Fe2Co3 [I4/mmm]
functional: PBE
atomic volume: 11.4 Å^3/atom

tetragonal In2TeSe [P4/mmm, No. 123]
functional: LDA
atomic volume: 26.3 Å^3/atom

zinc-blende AlAs [F-43m]
functional: PBE
atomic volume: 23.6 Å^3/atom
observed: volume 22.67 Å³/atom (diffraction)

collapsed tetragonal CaFe2As2
functional: SevenNet-l3i5 (machine-learned potential)
atomic volume: 16.7 Å^3/atom

hexagonal TiN [P-6m2, No. 187]
functional: PET-OMat-S (machine-learned potential)
atomic volume: 9.9 Å^3/atom
observed: TiN (Fm-3m): volume 9.49 Å³/atom (diffraction)

trigonal ZnHgSSe [P3m1, No. 156]
functional: MACE-MPA-0+D3(BJ) (machine-learned potential)
atomic volume: 24.3 Å^3/atom

rhombohedral GaAlSe3 [R3c, No. 161]
functional: PET-MAD-S 1.6+D3(BJ) (machine-learned potential)
atomic volume: 20.7 Å^3/atom

orthorhombic PdAg3 [Pnnm, No. 58]
functional: PET-MAD-S 1.6 (machine-learned potential)
atomic volume: 16.7 Å^3/atom